[DFT (PBE)] CeB5C (P4mm): energy of formation = -0.32 eV/atom
[HSE06@PBE] orthorhombic ordered AlP₀.₂₅As₀.₇₅ (Amm2), +3.6% shear deformation between [001] and [010]: calculated smallest direct gap = 1.934 eV
[HSE06 hybrid DFT] trigonal ordered In₀.₅Ga₀.₅S₀.₅Te₀.₂₅Se₀.₂₅ (P31m): calculated band gap = 0.74 eV
[AM05] Pd (Fm-3m), at 7.5 GPa: density of states within about 0.2 eV of the Fermi level = 2.025 states/eV per atom, mean Fermi velocity = 3.107 10⁵ m/s, Drude plasma energy (mean over directions) = 7.725 eV, resistivity times mean free path, ρλ (mean over directions) = 4.000 10⁻¹⁶ Ω m²; vs measured: Pd (Fm-3m) at ambient pressure: plasma energy 5.67 eV (from infrared Drude fit, optical)
[HSE06@PBE] trigonal Al₂Ga₄P₃As₃ (P3m1), -1% strain applied along the [112̄0] axis: calculated smallest direct gap = 1.593 eV
[DFT (PBEsol)] Ag2AuIn (Fm-3m): calculated band gap = 0.00 eV
[DFT (PBEsol)] monoclinic AlTi₄SiC₂ (Pm), external pressure of 5 GPa: calculated band gap = 0.00 eV
[HSE06 hybrid DFT] GaTlSSe, nanosheet: calculated band gap = 1.16 eV
[PET-OMAD-S (machine-learned potential)] trigonal BiSn₅Cu₃Au₃ (P3m1), +0.8% (0001) biaxial strain: volume = 21.0 Å³/atom
[DFT (PBEsol)] NaSr2SiI (P4mm): energy of formation = -0.59 eV/atom
[mBJ] rhombohedral SnNiO₃ (R3c) (remark: doubtful): hole mass (harmonic mean over directions) = 7.321 m_e
[DFT-LDA] bcc Au: volume = 16.7 Å³/atom; vs measured: Au (Fm-3m): volume 16.88 Å³/atom (293 K, diffraction)